Relaxed structures from a DFT study of interstitial C in InSe (R3m)

They can include metastable forms and reference structures, such as a clean host or a free molecule. Learned potentials proposed many of the starting structures, and made any amorphous part.

A periodic cell (CIn24Se24, charge -2), relaxed in r2SCAN+rVV10 with forces of up to 0.37 eV/Å left:
49
Lattice="-8.0384 2.3205 -8.4174 -2.0096 -8.1217 -8.4174 -10.048 1.1602 8.4174" pbc="T T T"
In -10.053 -5.788 -14.128
Se -10.055 -3.357 -13.067
Se -10.214 -5.355 -10.807
Se -6.166 -5.827 -9.751
Se -12.052 -2.493 -9.658
Se -8.049 -2.466 -9.706
C -10.054 -5.791 -8.964
In -4.148 -4.647 -8.547
In -10.055 -1.295 -8.464
In -15.99 -4.699 -8.448
In -13.994 -1.189 -8.418
In -6.09 -1.245 -8.446
In -8.212 -4.783 -8.313
In -11.874 -4.786 -8.222
In -4.117 -4.595 -5.783
In -16.038 -4.692 -5.664
In -10.074 -1.212 -5.684
In -6.036 -1.119 -5.662
In -7.946 -4.612 -5.561
In -14.046 -1.12 -5.623
In -12.105 -4.592 -5.476
Se -10.05 1.139 -4.478
Se -16.085 -2.328 -4.44
Se -4.048 -2.337 -4.403
Se -6.04 1.209 -4.407
Se -14.115 -5.865 -4.266
Se -10.012 -5.767 -4.293
Se -5.934 -5.848 -4.328
Se -8.038 -2.255 -4.336
Se -12.062 -2.239 -4.256
Se -14.034 1.178 -4.31
Se -7.976 -4.682 -1.288
Se -12.08 -4.637 -1.287
Se -6.078 -1.175 -1.258
Se -2.03 -1.236 -1.264
Se -14.07 -1.135 -1.325
Se -9.983 -1.086 -1.283
Se -16.042 2.279 -1.28
Se -11.926 2.306 -1.231
In -9.995 -3.443 -0.124
In -12.038 -0.02 -0.018
In -4.061 -0.004 -0.049
In -8.009 0.221 0.028
In -9.981 -3.42 2.638
In -4.042 -0.005 2.736
In -12.052 -0.017 2.785
In -8.011 0.028 2.806
Se -10.045 -1.19 4.05
In -10.043 1.125 8.348

A periodic cell (CIn24Se24, charge -1, atomic moments summing to 0.6 μB), relaxed in r2SCAN+rVV10 with forces of up to 0.26 eV/Å left:
49
Lattice="-8.0384 2.3205 -8.4174 -2.0096 -8.1217 -8.4174 -10.048 1.1602 8.4174" pbc="T T T"
In -10.029 -5.808 -14.193
Se -10.032 -3.4 -13.063
Se -10.249 -5.416 -10.799
Se -6.149 -5.83 -9.738
Se -8.067 -2.468 -9.683
Se -12.063 -2.46 -9.617
C -10.098 -5.763 -8.968
In -4.119 -4.655 -8.529
In -6.071 -1.245 -8.469
In -16.011 -4.684 -8.448
In -10.051 -1.259 -8.446
In -14.029 -1.171 -8.413
In -8.189 -4.802 -8.318
In -11.933 -4.765 -8.194
In -4.101 -4.6 -5.756
In -16.042 -4.667 -5.664
In -10.049 -1.224 -5.667
In -6.026 -1.176 -5.688
In -8.001 -4.633 -5.55
In -14.037 -1.133 -5.621
In -12.115 -4.594 -5.444
Se -10.028 1.146 -4.5
Se -6.036 1.157 -4.459
Se -16.075 -2.321 -4.416
Se -4.036 -2.344 -4.387
Se -14.133 -5.863 -4.268
Se -10.033 -5.773 -4.254
Se -5.958 -5.828 -4.334
Se -8.023 -2.28 -4.335
Se -12.048 -2.23 -4.251
Se -14.046 1.187 -4.35
Se -7.986 -4.672 -1.296
Se -12.065 -4.622 -1.305
Se -14.061 -1.153 -1.329
Se -2.026 -1.238 -1.296
Se -9.976 -1.063 -1.272
Se -6.069 -1.148 -1.254
Se -16.031 2.269 -1.302
Se -11.941 2.318 -1.221
In -9.995 -3.434 -0.117
In -12.05 -0.014 -0.014
In -4.026 -0.014 -0.049
In -7.999 0.217 0.032
In -9.962 -3.421 2.65
In -4.034 0.017 2.739
In -12.058 -0.017 2.785
In -8.026 0.062 2.812
Se -10.032 -1.179 4.041
In -10.035 1.128 8.294

A periodic cell (CIn24Se24, charge -1, atomic moments summing to 0.6 μB), relaxed in r2SCAN+rVV10 with forces of up to 0.23 eV/Å left:
49
Lattice="-8.0384 2.3205 -8.4174 -2.0096 -8.1217 -8.4174 -10.048 1.1602 8.4174" pbc="T T T"
In -10.078 -5.716 -14.073
Se -9.995 -3.363 -12.882
Se -10.056 -5.751 -9.753
Se -6.072 -5.794 -9.704
Se -12.08 -2.295 -9.71
Se -8.085 -2.415 -9.514
In -12.091 -4.638 -8.476
In -2.059 -8.082 -8.435
In -16.045 -4.566 -8.416
In -10.106 -1.146 -8.386
In -8.068 -4.758 -8.325
In -12.099 -4.642 -5.682
In -4.035 -4.591 -5.669
In -14.126 -1.116 -5.676
In -8.094 -4.692 -5.559
In -16.074 -4.572 -5.64
In -10.087 -1.107 -5.611
In -5.995 -1.133 -5.645
Se -10.145 -5.893 -4.422
Se -14.089 -5.829 -4.426
Se -6.011 -5.775 -4.35
Se -12.114 -2.307 -4.411
Se -8.049 -2.299 -4.407
Se -3.972 -2.281 -4.401
Se -16.176 -2.213 -4.443
Se -14.189 1.199 -4.413
Se -10.085 1.235 -4.384
Se -6.053 1.209 -4.414
Se -17.89 0.871 -3.231
Se -12.135 -4.647 -1.363
Se -8.039 -4.62 -1.374
Se -14.122 -1.155 -1.358
Se -10.111 -1.119 -1.414
Se -6.024 -1.145 -1.367
Se -12.097 2.366 -1.354
Se -2.052 -1.159 -1.269
Se -16.062 2.374 -1.208
In -10.09 -3.459 -0.166
In -6.07 -3.44 -0.058
In -12.117 0.038 -0.066
In -8.068 0.008 -0.134
In -14.102 -3.452 -0.047
In -16.066 0.001 -0.005
In -4.054 0.008 -0.005
In -10.058 -3.24 2.6
In -8.233 -0.111 2.634
In -11.923 -0.068 2.714
In -4.122 0.032 2.778
C -10.081 -1.115 3.358

A periodic cell (CIn24Se24, charge -2), relaxed in r2SCAN+rVV10 with forces of up to 0.21 eV/Å left:
49
Lattice="-8.0384 2.3205 -8.4174 -2.0096 -8.1217 -8.4174 -10.048 1.1602 8.4174" pbc="T T T"
In -10.048 -5.892 -14.069
Se -10.174 -3.53 -12.856
Se -6.05 -5.885 -9.951
Se -12.029 -2.277 -9.68
Se -9.858 -5.66 -9.631
Se -7.946 -2.401 -9.611
In -16.083 -4.567 -8.459
In -11.927 -4.638 -8.479
In -9.955 -1.186 -8.433
In -7.334 -4.53 -8.027
C -5.348 -3.854 -7.034
In -5.796 -1.803 -6.067
In -16.238 -4.725 -5.68
In -12.124 -4.639 -5.719
In -10.008 -1.21 -5.66
In -14.124 -1.2 -5.649
In -8.225 -4.85 -5.449
In -4.375 -4.673 -5.29
Se -6.102 0.935 -4.556
Se -14.137 -5.819 -4.494
Se -7.945 -2.36 -4.502
Se -14.147 1.168 -4.486
Se -16.16 -2.368 -4.422
Se -12.071 -2.33 -4.412
Se -10.09 1.121 -4.407
Se -10.322 -5.86 -4.231
Se -4.004 -2.25 -4.119
Se -6.268 -6.02 -4.006
Se -13.988 -0.881 -1.673
Se -16.102 2.585 -1.449
Se -8.046 -4.543 -1.29
Se -1.965 -1.162 -1.256
Se -10.028 -1.082 -1.276
Se -12.116 -4.508 -1.222
Se -6.028 -1.11 -1.206
Se -12.022 2.346 -1.215
In -14.224 -3.161 -0.364
In -15.982 0.249 -0.244
In -12.069 -6.868 -0.004
In -10.053 -3.387 -0.005
In -6.013 -3.445 -0.003
In -12.12 -0.012 -0.028
In -3.962 0.097 -0.043
In -8.035 0.176 -0.04
In -8.155 0.039 2.739
In -10.155 -3.506 2.77
In -12.18 -0.105 2.783
In -4.046 0.048 2.769
Se -10.102 -1.201 4.037

A periodic cell (CIn24Se24, charge +1, atomic moments summing to 0.6 μB), relaxed in r2SCAN+rVV10 with forces of up to 0.24 eV/Å left:
49
Lattice="-8.0384 2.3205 -8.4174 -2.0096 -8.1217 -8.4174 -10.048 1.1602 8.4174" pbc="T T T"
In -10.077 -5.752 -14.042
Se -10.015 -3.385 -12.839
Se -10.083 -5.779 -9.754
Se -6.059 -5.779 -9.759
Se -12.084 -2.293 -9.747
Se -8.099 -2.359 -9.607
In -12.086 -4.608 -8.471
In -4.073 -4.612 -8.461
In -2.091 -8.073 -8.405
In -8.067 -4.737 -8.411
In -16.064 -4.581 -8.418
In -6.045 -1.166 -8.397
In -10.133 -1.14 -8.399
In -12.082 -4.621 -5.684
In -4.044 -4.605 -5.666
In -14.073 -1.14 -5.676
In -8.071 -4.669 -5.616
In -16.119 -4.64 -5.614
In -6.03 -1.153 -5.616
In -10.085 -1.127 -5.617
Se -10.113 -5.875 -4.437
Se -14.067 -5.831 -4.421
Se -6.031 -5.783 -4.368
Se -16.129 -2.255 -4.438
Se -12.092 -2.321 -4.376
Se -8.067 -2.33 -4.39
Se -3.965 -2.288 -4.398
Se -14.144 1.194 -4.434
Se -10.089 1.212 -4.375
Se -6.07 1.175 -4.362
Se -10.126 -1.124 -1.436
Se -12.11 -4.629 -1.32
Se -8.064 -4.611 -1.312
Se -14.129 -1.137 -1.331
Se -6.045 -1.148 -1.348
Se -2.062 -1.145 -1.28
Se -12.105 2.369 -1.323
Se -16.117 2.365 -1.227
In -10.095 -3.409 -0.152
In -8.105 -0.013 -0.168
In -12.104 0.03 -0.093
In -6.042 -3.448 -0.046
In -4.081 0.044 -0.035
In -8.118 -0.053 2.622
In -10.058 -3.358 2.665
In -11.985 -0.036 2.697
In -4.066 0.034 2.755
C -10.048 -1.073 3.403
Se -9.806 -1.342 5.149

A periodic cell (CIn24Se24, charge -2), relaxed in r2SCAN+rVV10 with forces of up to 0.28 eV/Å left:
49
Lattice="-8.0384 2.3205 -8.4174 -2.0096 -8.1217 -8.4174 -10.048 1.1602 8.4174" pbc="T T T"
In -10.071 -5.696 -14.119
Se -10.001 -3.373 -12.876
Se -10.039 -5.76 -9.727
Se -6.076 -5.821 -9.668
Se -12.079 -2.318 -9.681
Se -8.062 -2.442 -9.534
In -12.08 -4.666 -8.45
In -16.051 -4.587 -8.397
In -10.078 -1.164 -8.407
In -8.059 -4.744 -8.288
In -12.107 -4.642 -5.655
In -4.027 -4.592 -5.67
In -14.163 -1.087 -5.672
In -5.984 -1.116 -5.67
In -16.044 -4.52 -5.631
In -10.076 -1.09 -5.634
In -8.091 -4.693 -5.53
Se -10.148 -5.863 -4.378
Se -14.097 -5.829 -4.402
Se -12.118 -2.276 -4.435
Se -8.04 -2.273 -4.416
Se -3.968 -2.268 -4.425
Se -16.2 -2.174 -4.415
Se -14.22 1.214 -4.391
Se -10.075 1.247 -4.406
Se -6.048 1.231 -4.444
Se -5.997 -5.766 -4.328
Se -12.138 -4.657 -1.395
Se -8.015 -4.649 -1.396
Se -14.119 -1.183 -1.373
Se -10.087 -1.154 -1.388
Se -6.012 -1.155 -1.368
Se -12.077 2.365 -1.351
Se -2.028 -1.203 -1.334
Se -16.033 2.355 -1.241
In -12.097 -6.945 -0.072
In -14.09 -3.474 -0.051
In -10.074 -3.531 -0.146
In -6.082 -3.447 -0.057
In -12.108 0.021 -0.095
In -8.04 -0.008 -0.097
In -4.005 -0.051 0.006
In -16.06 -0.006 -0.029
In -10.094 -3.194 2.609
In -8.295 -0.077 2.673
In -11.913 -0.048 2.676
In -4.154 0.043 2.786
C -10.114 -1.109 3.34
Se -10.022 -1.353 5.225

A periodic cell (CIn24Se24, charge +2), relaxed in r2SCAN+rVV10 with forces of up to 0.40 eV/Å left:
49
Lattice="-8.0384 2.3205 -8.4174 -2.0096 -8.1217 -8.4174 -10.048 1.1602 8.4174" pbc="T T T"
In -10.08 -5.765 -14.038
Se -10.034 -3.412 -12.816
Se -10.062 -5.778 -9.756
Se -6.035 -5.777 -9.752
Se -12.054 -2.287 -9.759
Se -8.039 -2.352 -9.666
In -12.051 -4.595 -8.471
In -2.034 -8.073 -8.406
In -8.053 -4.72 -8.43
In -16.097 -4.587 -8.422
In -10.083 -1.153 -8.43
In -6.033 -1.159 -8.393
In -12.072 -4.622 -5.683
In -4.045 -4.615 -5.654
In -14.069 -1.146 -5.676
In -8.082 -4.666 -5.619
In -16.15 -4.629 -5.607
In -6.059 -1.153 -5.612
In -10.077 -1.141 -5.637
Se -14.085 -5.841 -4.474
Se -10.11 -5.873 -4.426
Se -6.043 -5.803 -4.386
Se -12.09 -2.322 -4.386
Se -8.075 -2.339 -4.382
Se -3.996 -2.29 -4.402
Se -16.133 -2.247 -4.441
Se -14.142 1.185 -4.438
Se -10.088 1.185 -4.375
Se -6.078 1.168 -4.351
Se -10.088 -1.12 -1.441
Se -12.084 -4.627 -1.313
Se -8.042 -4.606 -1.281
Se -14.113 -1.139 -1.32
Se -6.035 -1.136 -1.33
Se -2.035 -1.127 -1.289
Se -16.095 2.336 -1.255
Se -12.094 2.385 -1.284
In -10.077 -3.395 -0.149
In -12.072 0.021 -0.141
In -8.088 0.003 -0.132
In -14.095 -3.459 -0.037
In -6.003 -3.444 -0.048
In -4.079 0.058 -0.036
In -10.098 -3.373 2.688
In -12.03 -0.063 2.673
In -8.137 -0.057 2.66
In -4.052 0.007 2.768
C -10.068 -1.052 3.413
Se -10.124 -1.252 5.182

A periodic cell (CIn24Se24), relaxed in r2SCAN+rVV10 with forces of up to 0.14 eV/Å left:
49
Lattice="-8.0384 2.3205 -8.4174 -2.0096 -8.1217 -8.4174 -10.048 1.1602 8.4174" pbc="T T T"
In -10.086 -5.725 -14.053
Se -9.998 -3.36 -12.869
Se -10.088 -5.772 -9.775
Se -6.07 -5.78 -9.743
Se -12.096 -2.289 -9.729
Se -8.114 -2.381 -9.58
In -12.097 -4.623 -8.481
In -2.106 -8.068 -8.41
In -8.084 -4.759 -8.39
In -16.065 -4.569 -8.429
In -6.038 -1.168 -8.427
In -10.134 -1.119 -8.41
In -12.086 -4.642 -5.696
In -4.042 -4.596 -5.674
In -14.084 -1.136 -5.672
In -8.091 -4.687 -5.609
In -16.113 -4.61 -5.633
In -10.086 -1.107 -5.633
In -6.008 -1.149 -5.65
Se -10.126 -5.912 -4.459
Se -14.087 -5.808 -4.429
Se -6.028 -5.777 -4.373
Se -12.086 -2.325 -4.405
Se -8.063 -2.318 -4.427
Se -3.98 -2.287 -4.397
Se -16.129 -2.247 -4.425
Se -14.143 1.189 -4.421
Se -10.093 1.227 -4.384
Se -6.074 1.183 -4.398
Se -17.723 0.875 -3.195
Se -6.043 -1.153 -1.368
Se -10.146 -1.102 -1.413
Se -12.115 -4.626 -1.326
Se -8.069 -4.602 -1.336
Se -14.116 -1.137 -1.339
Se -2.069 -1.132 -1.291
Se -12.116 2.353 -1.329
Se -16.13 2.377 -1.227
In -8.093 -0.005 -0.161
In -10.099 -3.402 -0.138
In -14.119 -3.443 -0.048
In -6.067 -3.44 -0.046
In -12.122 0.039 -0.012
In -4.081 0.03 -0.032
In -8.153 -0.139 2.61
In -10.01 -3.282 2.657
In -11.911 -0.072 2.779
In -4.095 0.035 2.75
C -10.025 -1.086 3.465

A periodic cell (CIn24Se24, charge +1, atomic moments summing to 0.7 μB), relaxed in r2SCAN+rVV10 with forces of up to 0.14 eV/Å left:
49
Lattice="-8.0384 2.3205 -8.4174 -2.0096 -8.1217 -8.4174 -10.048 1.1602 8.4174" pbc="T T T"
In -9.98 -5.818 -14.226
Se -9.988 -3.483 -12.961
Se -10.764 -5.381 -10.476
Se -6.06 -5.817 -9.737
Se -8.057 -2.414 -9.732
Se -12.094 -2.35 -9.649
C -9.782 -5.95 -9.144
In -10.021 -1.197 -8.469
In -6.05 -1.211 -8.457
In -8.032 -4.701 -8.381
In -16.146 -4.629 -8.444
In -12.293 -4.514 -8.148
In -16.075 -4.633 -5.65
In -4.028 -4.634 -5.702
In -10 -1.242 -5.692
In -6.018 -1.168 -5.661
In -7.984 -4.652 -5.595
In -14.041 -1.162 -5.638
In -12.011 -4.67 -5.364
Se -9.98 1.132 -4.529
Se -5.966 -5.836 -4.364
Se -16.055 -2.317 -4.383
Se -8.005 -2.327 -4.352
Se -4.022 -2.348 -4.371
Se -14.003 1.146 -4.356
Se -6.034 1.166 -4.401
Se -14.108 -5.84 -4.329
Se -9.962 -5.837 -4.278
Se -12.018 -2.274 -4.324
Se -12.056 -4.606 -1.341
Se -8.025 -4.638 -1.321
Se -2.024 -1.21 -1.342
Se -14.053 -1.149 -1.31
Se -10.005 -1.068 -1.294
Se -6.054 -1.121 -1.299
Se -16.062 2.264 -1.348
Se -12.055 2.336 -1.216
In -14.09 -3.481 -0.069
In -10.029 -3.434 -0.096
In -4 -0.015 -0.055
In -6.075 -3.425 -0.013
In -12.058 -0.022 0.009
In -8.004 0.043 0.048
In -9.964 -3.444 2.691
In -4.009 -0.003 2.729
In -12.048 -0.037 2.795
In -8.004 -0.023 2.831
Se -10.026 -1.186 4.063
In -10.039 1.151 8.261

A periodic cell (CIn64Se64, charge +1, atomic moments summing to 0.6 μB), relaxed in r2SCAN+rVV10 with forces of up to 0.14 eV/Å left:
129
Lattice="-16.0767 0 0 -8.0384 -13.9229 0 -8.0384 -4.641 16.8348" pbc="T T T"
In -16.12 -13.981 2.63
In -19.992 -13.975 2.691
In -10.024 -3.397 2.666
In -24.077 -13.925 2.783
In -12.055 -13.924 2.77
In -22.081 -10.471 2.779
In -14.063 -10.46 2.77
In -10.043 -10.45 2.776
In -18.08 -10.449 2.756
In -20.084 -6.968 2.772
In -16.076 -6.96 2.771
In -12.04 -6.959 2.779
In -8.039 -6.971 2.769
In -18.075 -3.492 2.773
In -14.059 -3.479 2.77
In -6.009 -3.488 2.765
C -10.025 -1.111 3.38
Se -20.054 -11.674 4.015
Se -16.089 -11.687 3.978
Se -12.057 -11.611 4.048
Se -8.027 -11.606 4.049
Se -18.077 -8.139 4.044
Se -14.065 -8.126 4.035
Se -6.02 -8.133 4.036
Se -11.991 -4.591 3.995
Se -8.071 -4.61 3.99
Se -4.014 -4.646 4.048
Se -13.978 -1.152 4.016
Se -1.997 -1.167 4.034
Se -6.079 -1.148 3.994
Se -10.04 -8.127 4.05
Se -16.059 -4.641 4.05
Se -17.815 -15.284 5.127
Se -24.118 -13.931 7.138
Se -12.064 -13.932 7.143
Se -22.108 -10.453 7.143
Se -18.094 -10.45 7.142
Se -14.074 -10.446 7.141
Se -20.103 -6.966 7.142
Se -16.081 -6.969 7.144
Se -12.064 -6.978 7.144
Se -8.041 -6.976 7.147
Se -18.095 -3.485 7.143
Se -14.07 -3.489 7.144
Se -6.048 -3.483 7.13
Se -20.114 -13.925 7.201
Se -16.088 -13.904 7.239
Se -10.052 -10.45 7.153
Se -10.075 -3.545 7.267
In -26.123 -12.774 8.413
In -22.144 -12.753 8.44
In -14.014 -12.733 8.442
In -24.113 -9.298 8.419
In -20.103 -9.284 8.412
In -16.086 -9.287 8.414
In -12.064 -9.294 8.418
In -18.092 -5.807 8.411
In -14.072 -5.811 8.414
In -6.033 -5.805 8.413
In -16.085 -2.327 8.412
In -4.03 -2.332 8.412
In -20.147 -16.252 8.471
In -18.126 -12.726 8.474
In -10.054 -5.91 8.468
In -8.016 -2.352 8.468
In -28.139 -16.251 11.2
In -16.069 -16.256 11.248
In -24.118 -16.243 11.2
In -20.111 -16.246 11.249
In -26.121 -12.766 11.2
In -22.117 -12.766 11.227
In -14.075 -12.773 11.235
In -24.113 -9.292 11.208
In -20.098 -9.286 11.199
In -16.082 -9.287 11.201
In -12.058 -9.291 11.205
In -22.107 -5.804 11.202
In -18.088 -5.805 11.196
In -14.068 -5.806 11.201
In -18.101 -12.761 11.252
In -10.049 -5.823 11.254
Se -24.126 -13.931 12.485
Se -20.112 -13.924 12.507
Se -16.083 -13.928 12.495
Se -12.054 -13.93 12.47
Se -22.102 -10.442 12.483
Se -18.089 -10.431 12.49
Se -14.073 -10.446 12.475
Se -10.049 -10.449 12.473
Se -20.098 -6.966 12.465
Se -16.079 -6.967 12.465
Se -12.072 -6.978 12.487
Se -8.026 -6.976 12.487
Se -18.089 -3.483 12.465
Se -14.087 -3.494 12.487
Se -10.054 -3.492 12.491
Se -6.016 -3.493 12.493
Se -18.107 -5.78 15.418
Se -28.136 -16.219 15.52
Se -24.111 -16.212 15.52
Se -20.089 -16.242 15.543
Se -26.121 -12.755 15.538
Se -18.088 -12.766 15.544
Se -24.115 -9.287 15.54
Se -16.052 -9.287 15.543
Se -12.043 -9.29 15.535
Se -22.122 -5.809 15.522
Se -14.036 -5.821 15.517
Se -16.072 -16.246 15.552
Se -22.098 -12.761 15.55
Se -14.067 -12.761 15.551
Se -20.115 -9.288 15.554
Se -10.041 -5.801 15.558
In -18.083 -8.074 16.686
In -20.104 -4.632 16.744
In -16.085 -4.649 16.673
In -26.13 -15.072 16.806
In -22.095 -15.082 16.816
In -18.081 -15.086 16.82
In -14.064 -15.082 16.822
In -24.113 -11.602 16.817
In -20.091 -11.613 16.827
In -16.08 -11.614 16.818
In -12.051 -11.604 16.817
In -26.119 -8.128 16.818
In -22.126 -8.113 16.82
In -14.036 -8.128 16.815
In -24.107 -4.641 16.827
In -12.051 -4.636 16.816

A periodic cell (CIn64Se64, charge -2), relaxed in r2SCAN+rVV10:
129
Lattice="-16.0767 0 0 -8.0384 -13.9229 0 -8.0384 -4.641 16.8348" pbc="T T T"
In -22.111 -10.453 0.022
In -4.02 -6.955 0.001
In -16.096 -13.894 2.748
In -12.068 -13.907 2.741
In -14.08 -10.428 2.747
In -10.051 -10.422 2.74
In -12.07 -6.922 2.748
In -14.118 -3.423 2.739
In -10.06 -3.422 2.75
In -24.131 -13.871 2.767
In -20.1 -13.882 2.753
In -22.113 -10.44 2.802
In -18.099 -10.416 2.762
In -20.089 -6.947 2.784
In -16.092 -6.94 2.755
In -8.046 -6.932 2.754
In -18.092 -3.464 2.773
In -6.049 -3.455 2.772
Se -16.092 -11.582 4.017
Se -12.061 -11.586 4.007
Se -14.074 -8.099 4.008
Se -10.059 -8.1 4.003
Se -6.042 -8.096 4.033
Se -16.084 -4.627 4.043
Se -12.091 -4.573 3.971
Se -8.069 -4.612 4.029
Se -4.035 -4.614 4.037
Se -14.078 -1.108 4.017
Se -10.061 -1.119 4.04
Se -6.044 -1.127 4.026
Se -2.022 -1.134 4.027
Se -20.09 -11.58 4.057
Se -8.068 -11.568 4.063
Se -18.081 -8.104 4.051
Se -11.98 -6.671 6.748
Se -14.095 -10.5 6.896
Se -14.084 -3.211 6.954
Se -24.159 -13.826 7.131
Se -20.078 -13.825 7.137
Se -22.099 -10.383 7.145
Se -20.058 -6.938 7.138
Se -8.03 -6.894 7.144
Se -18.054 -3.486 7.129
Se -6.021 -3.455 7.116
Se -10.041 -3.406 7.148
Se -16.067 -13.861 7.188
Se -12.065 -13.916 7.158
Se -17.924 -10.313 7.223
Se -10.096 -10.334 7.187
Se -15.976 -7.046 7.235
In -12.189 -8.957 8.065
In -13.974 -5.537 8.171
In -24.117 -16.164 8.399
In -16.059 -16.194 8.397
In -20.113 -16.149 8.393
In -22.113 -12.709 8.393
In -10.093 -12.686 8.409
In -18.073 -12.599 8.396
In -14.042 -12.633 8.398
In -19.986 -9.29 8.373
In -8.03 -9.218 8.397
In -22.065 -5.774 8.393
In -17.993 -5.834 8.396
In -10.116 -5.766 8.367
In -20.07 -2.33 8.389
In -15.35 -9.155 8.835
C -13.355 -8.514 9.802
In -13.801 -6.457 10.756
In -28.131 -16.272 11.17
In -24.045 -16.315 11.19
In -20.222 -16.327 11.175
In -16.099 -16.263 11.166
In -26.179 -12.785 11.181
In -22.149 -12.77 11.181
In -18.171 -12.783 11.178
In -14.127 -12.699 11.212
In -24.2 -9.265 11.17
In -20.168 -9.304 11.163
In -18.008 -5.851 11.175
In -10.143 -5.87 11.18
In -22.082 -5.803 11.175
In -16.268 -9.479 11.403
In -12.414 -9.304 11.551
Se -15.95 -6.993 12.339
Se -14.096 -3.677 12.344
Se -20.167 -13.98 12.435
Se -16.131 -13.951 12.425
Se -12.111 -13.951 12.433
Se -24.16 -13.944 12.426
Se -22.206 -10.44 12.445
Se -10.164 -10.439 12.394
Se -20.075 -6.973 12.436
Se -8.042 -6.941 12.416
Se -18.081 -3.507 12.421
Se -10.081 -3.499 12.381
Se -6.037 -3.485 12.446
Se -18.341 -10.552 12.618
Se -12.006 -6.876 12.704
Se -14.306 -10.641 12.844
Se -28.143 -16.218 15.545
Se -24.122 -16.222 15.527
Se -20.099 -16.229 15.515
Se -16.071 -16.218 15.53
Se -26.136 -12.738 15.532
Se -22.112 -12.741 15.532
Se -18.089 -12.747 15.536
Se -24.143 -9.263 15.524
Se -22.117 -5.761 15.538
Se -18.09 -5.773 15.511
Se -14.082 -5.784 15.528
Se -14.067 -12.785 15.593
Se -12.076 -9.271 15.576
Se -20.122 -9.242 15.558
Se -16.102 -9.249 15.557
Se -10.035 -5.78 15.55
In -28.127 -18.543 16.8
In -24.121 -18.544 16.797
In -20.107 -18.548 16.788
In -16.083 -18.524 16.82
In -26.126 -15.059 16.807
In -22.105 -15.07 16.792
In -18.092 -15.072 16.792
In -24.124 -11.582 16.801
In -20.1 -11.579 16.799
In -16.082 -11.581 16.806
In -22.146 -8.082 16.797
In -18.103 -8.072 16.81
In -14.088 -8.085 16.822
In -10.055 -8.098 16.821

A periodic cell (CIn64Se64, charge -1, atomic moments summing to 0.6 μB), relaxed in r2SCAN+rVV10:
129
Lattice="-16.0767 0 0 -8.0384 -13.9229 0 -8.0384 -4.641 16.8348" pbc="T T T"
In -22.084 -10.466 0
In -14.085 -10.461 0.006
In -10.05 -10.461 0.009
In -20.096 -6.976 0.013
In -16.078 -6.977 0.017
In -12.057 -6.959 0.007
In -18.082 -3.501 0.012
In -16.054 -0.032 0.005
In -4.035 -0.03 0.003
In -19.911 -14.054 2.735
In -16.217 -14.071 2.656
In -10.014 -3.29 2.651
In -24.06 -13.951 2.794
In -12.109 -13.958 2.789
In -22.066 -10.491 2.788
In -18.087 -10.493 2.778
In -14.103 -10.496 2.794
In -10.051 -10.46 2.792
In -20.098 -6.984 2.797
In -16.073 -6.976 2.8
In -12.036 -6.926 2.794
In -8.05 -6.935 2.776
In -18.082 -3.492 2.796
In -14.038 -3.482 2.777
In -6.045 -3.489 2.781
C -10.024 -1.162 3.354
Se -20.07 -11.696 4.025
Se -16.106 -11.726 3.997
Se -12.064 -11.628 4.049
Se -8.029 -11.619 4.046
Se -18.084 -8.16 4.048
Se -14.052 -8.143 4.038
Se -10.042 -8.133 4.048
Se -6.044 -8.143 4.038
Se -11.977 -4.577 3.997
Se -8.093 -4.603 4.003
Se -13.989 -1.169 4.035
Se -6.105 -1.169 4.025
Se -2.009 -1.163 4.039
Se -4.026 -4.654 4.051
Se -16.059 -4.646 4.052
Se -17.867 -15.348 5.204
Se -24.099 -13.937 7.17
Se -20.114 -13.932 7.217
Se -12.064 -13.936 7.17
Se -22.1 -10.476 7.167
Se -18.082 -10.47 7.163
Se -14.061 -10.474 7.169
Se -10.041 -10.467 7.178
Se -20.097 -6.982 7.162
Se -16.065 -6.985 7.166
Se -12.038 -6.986 7.174
Se -8.043 -6.989 7.178
Se -18.085 -3.494 7.168
Se -14.055 -3.503 7.16
Se -6.038 -3.5 7.154
Se -16.035 -13.907 7.27
Se -10.057 -3.607 7.33
In -26.116 -12.796 8.433
In -24.096 -9.312 8.437
In -20.092 -9.307 8.427
In -16.072 -9.31 8.431
In -12.059 -9.306 8.435
In -22.108 -5.818 8.431
In -18.081 -5.822 8.425
In -14.051 -5.82 8.432
In -20.105 -2.337 8.429
In -16.063 -2.337 8.428
In -22.107 -12.777 8.486
In -18.098 -12.767 8.473
In -14.02 -12.754 8.51
In -8.019 -2.351 8.466
In -12.076 -2.338 8.471
In -10.041 -5.929 8.551
In -28.136 -16.256 11.219
In -24.108 -16.252 11.217
In -16.058 -16.26 11.245
In -20.107 -16.248 11.249
In -26.118 -12.787 11.219
In -24.105 -9.304 11.225
In -20.096 -9.307 11.215
In -16.069 -9.306 11.22
In -12.057 -9.3 11.222
In -22.107 -5.817 11.221
In -18.082 -5.816 11.208
In -14.054 -5.818 11.22
In -22.134 -12.764 11.261
In -18.096 -12.777 11.251
In -14.036 -12.762 11.283
In -10.041 -5.867 11.317
Se -28.108 -13.95 12.518
Se -24.132 -13.95 12.519
Se -20.111 -13.928 12.521
Se -16.071 -13.933 12.508
Se -10.046 -10.463 12.485
Se -22.1 -10.441 12.52
Se -18.082 -10.447 12.501
Se -14.061 -10.435 12.524
Se -24.076 -7.005 12.535
Se -20.09 -6.98 12.472
Se -16.075 -6.977 12.473
Se -12.084 -7.003 12.534
Se -18.082 -3.496 12.474
Se -14.078 -3.505 12.502
Se -10.046 -3.501 12.498
Se -6.011 -3.506 12.51
Se -28.136 -16.231 15.511
Se -24.113 -16.214 15.506
Se -20.13 -9.317 15.509
Se -16.051 -9.312 15.511
Se -22.128 -5.831 15.51
Se -18.104 -5.795 15.459
Se -14.035 -5.836 15.501
Se -20.102 -16.262 15.582
Se -16.075 -16.264 15.584
Se -26.125 -12.77 15.578
Se -22.106 -12.772 15.583
Se -18.094 -12.782 15.572
Se -14.065 -12.778 15.576
Se -24.118 -9.305 15.574
Se -12.051 -9.301 15.579
Se -10.044 -5.82 15.583
In -18.092 -8.127 16.717
In -16.066 -4.645 16.727
In -26.13 -15.112 16.821
In -16.081 -11.606 16.826
In -22.098 -8.126 16.82
In -14.078 -8.128 16.823
In -20.119 -4.641 16.795
